Calculated properties

[DFT (PBE)] Al₃GaO₈Zn₂ (space group No. 166) (remark: doubtful: it includes the strain energy of another functional's geometry): ΔE_f = -2.36 eV/atom
[MACE-MPA-0 (machine-learned potential)] Ge₂Si₂TaTi (space group No. 22): lowest optical-branch frequency at the BZ center (negative for an imaginary mode) = 103.5 cm^-1
[r2SCAN+D3(BJ)] CdCl₂F₂Rb₂ (space group No. 123): volume per atom = 26.4 Å3/atom
[PW91] cubic CaZrO3 (space group Pm-3m), started as Pm-3m (remark: doubtful: it includes the strain energy of another functional's geometry): ΔE_f = -3.21 eV/atom; vs observed: CaZrO3 (Pnma): formation enthalpy -1765.2 kJ/mol (298 K)
[DFT (PBEsol)] As₆Ga₈PSb (space group No. 25), biaxially strained by -1% in the (001) plane: longest Ga–neighbour distance in the first coordination sphere = 2.580 Å, strain component in the direction normal to (001) = 0.900 %
[DFT (LDA)] FeSb (space group P63/mmc), spins alternating (0001) planes: DOS near E_F (about ±0.4 eV) = 1.385 states/eV per atom, maximum local spin moment = 0.000 Bohr magnetons
[DFT (PBE)] AgCl₂Li (space group No. 123): electron band mass = 0.31 m_e
[DFT (r2SCAN)] ZnRh (space group Pm-3m): volume per atom = 13.5 Å3/atom
[rev-vdW-DF2] Ge₂InSbTe₅ (space group No. 156), +1% [112̄0] uniaxial strain: volume per atom = 29.9 Å3/atom
[DFT (PBE)] Cd₂SeTe (space group No. 156): calculated density = 5.416 g/cm³, average distance from each atom to its closest neighbor = 2.734 Å, lattice parameter a = 4.536 Å, unit cell dimension c = 7.424 Å, mean bond length between the Cd site and its 4 nearest neighbours = 2.782 Å
[PET-OMAD-S (machine-learned potential)] zinc-blende BeTe: bulk modulus = 58 GPa; vs observed: bulk modulus 66.8 GPa (zinc blende (B3), powder, 300 K)
[LAK] GaSnTe₂ (space group No. 123): theoretical E_gap = 0.00 eV
[DFT (PBEsol)] Sr2SnTiO6 (space group I4/m), -0.5% biaxial strain in the (100) plane: lowest optical-branch frequency at the BZ center (negative for an imaginary mode) = -53.97 cm^-1, average high-frequency dielectric constant = 4.976, long-wavelength index of refraction (isotropic average) = 2.231
[DFT (PBEsol)] TiNb2N3 (space group P-3m1): lattice parameter a = 3.034 Å, unit cell dimension c = 7.602 Å, calculated density = 7.555 g/cm³, average distance from each atom to its closest neighbor = 2.149 Å
[PBE+D3(BJ)] 2H-WSe2 (space group P63/mmc), +1% uniaxial strain along [11-20]: lowest optical-branch frequency at the BZ center (negative for an imaginary mode) = 25.95 cm^-1
[LDA+U] Cr₂O₄Zn (space group No. 227), biaxially strained by +1.2% in the (001) plane (remark: not the ground state): magnetic moment = 0.86 μB per atom
[HSE06@PBE] Cd2SSe (space group P-4m2), -1.5% biaxial strain in the (110) plane: theoretical E_gap = 1.50 eV
[DFT (LDA)] Mo₂NbS₈Ti (space group No. 156), biaxially strained by -1% in the (0001) plane: DOS near E_F (about ±0.4 eV) = 0.306 states/eV per atom
[DFT (r2SCAN)] V3In2O8 (space group P4bm): maximum local spin moment = 0.970 Bohr magnetons
[Stillinger-Weber (force field)] CdHgS2 (space group P3m1): volume per atom = 25.0 Å3/atom
[DFT (LDA)] SiTi (space group No. 194): volume per atom = 16.0 Å3/atom
[HSE06@PBE] Mg2SiO4 (space group Pbam), at 7.5 GPa: theoretical direct gap E_g,dir = 6.934 eV; vs observed: Mg2SiO4 (forsterite, Pnma) at ambient pressure: band gap 8.8 eV (298 K, approximate value)
[DFT (r2SCAN)] Bi2SSeTe (space group P2/m): theoretical E_gap = 0.28 eV
[PET-OMat-S+D3(BJ) (machine-learned potential)] cubic perovskite O₃PbTi (remark: without LO-TO splitting): highest Γ-point phonon frequency = 480 cm^-1; vs observed: O3PbTi (tetragonal, P4mm): highest zone-centre phonon 794 cm⁻¹ (single crystal, A1(LO3) mode, Raman)